DFT results

r²SCAN predicts that cubic Cs2CaMgF6 (Fm-3m) has a theoretical density of 4.52 g/cm^3, a decomposition energy ΔEd (compound minus competing phases) of 9 meV atom⁻¹ and a cohesive energy per atom of 4.66 eV/atom.
GGA-PBE predicts that monoclinic Cs4EuAl2Te6 (C2/m) has a net magnetization of 0.54 μ_B/atom.
r²SCAN predicts that Ni3Sb2S2 (I213) has a net magnetization of 0.00 μ_B/atom.
r2SCAN+rVV10 gives orthorhombic RbBi2F7 (Pmmn) a ΔEf of -2.73 eV/atom.
r2SCAN+rVV10 predicts that CaAl2Se4 (Cccm) has a K0 of 40 GPa.
GGA-PBE gives rhombohedral NaFeO3 (R-3) a ΔEf of -1.35 eV/atom.
r²SCAN gives rhombohedral Ba(CN)2 (R-3m) a ΔEf of -0.44 eV/atom. Experiment gives Ba(CN)2 (phase not stated) a formation enthalpy of -48 kcal/mol, or -0.416 eV/atom (298 K).
r²SCAN predicts that tetragonal RbTiH4 (P-4m2) has a theoretical density of 2.68 g/cm^3, a decomposition energy ΔEd (compound minus competing phases) of 221 meV atom⁻¹ and a cohesive energy per atom of 2.60 eV/atom.
HSE predicts that monoclinic KCu3S2 (C2/m) has a calculated band gap of 1.53 eV. Experimentally, it has a band gap of 1.46 eV (powder, UV-vis absorption).
r2SCAN+rVV10 gives tetragonal Li2CaSiO4 (lithium calcium orthosilicate) (I-42m) a ΔEf of -2.95 eV/atom.
r²SCAN predicts that monoclinic Tl2CuF4 (C2/m) has a calculated direct band gap of 1.02 eV.
an optimally tuned hybrid (PBE-based) gives monoclinic Rb2TeSe4 (C2/m) a tuned fraction of short-range exact exchange of 28.8 % and a WF spread Ω for the orbital used to tune the hybrid of 2.37 Å².